Computed values

MACE-MPA-0 (machine-learned potential) run on CMo2 (P-3m1, no. 164) finished: V/N = 12 Å³ per atom
LDA run on ordered Cd0.5Hg0.5S (Cm, no. 8) finished: V/N = 25 Å³ per atom
r2SCAN+D3(BJ) run on NbSnS2Se2 (P-6m2, no. 187), at a pressure of 1 GPa finished: V/N = 22 Å³ per atom
r²SCAN run on Mo2SnPb3 (Fmm2, no. 42) finished: V/N = 22 Å³ per atom
PET-OMat-S (machine-learned potential) run on CuPt-ordered Ga2AsSb (R3m) finished: V/N = 27 Å³ per atom
r²SCAN run on Sn13C (I-4m2, no. 119) finished: V/N = 32 Å³ per atom
AM05 run on YZn2Ga2 (I4/mmm, no. 139), at a pressure of 1.5 GPa finished: V/N = 17 Å³ per atom
vdW-DF2 run on ordered MgS0.5Se0.5 (P-4m2, no. 115), ε_[001] = -2.4%, uniaxial finished: V/N = 26 Å³ per atom
r²SCAN run on TeO2 (Ima2) finished: V/N = 17 Å³ per atom [measured: TeO2 (P41212): volume = 14.66 Å³/atom (diffraction)]
GGA-PBEsol run on Al6N2P2SbAs (P1) (remark: doubtful: it relaxed to a cell whose proportions differ from the given one's by over 8%) finished: V/N = 18 Å³ per atom
r2SCAN+SOC run on Ti5Re3 (P4/mmm) finished: V/N = 16 Å³ per atom
r²SCAN run on Sc2TiN3 (Immm, no. 71) finished: V/N = 11 Å³ per atom
r2SCAN+rVV10 run on SrSnP (P4/nmm) finished: V/N = 28 Å³ per atom
GGA-PBEsol run on Pb4MgS5 (R-3m, no. 166) finished: V/N = 24 Å³ per atom
MACE-MPA-0 (machine-learned potential) run on WSiO4 (I41md, no. 109) finished: V/N = 10 Å³ per atom
r²SCAN run on RhPt (I41/amd, no. 141) finished: V/N = 14 Å³ per atom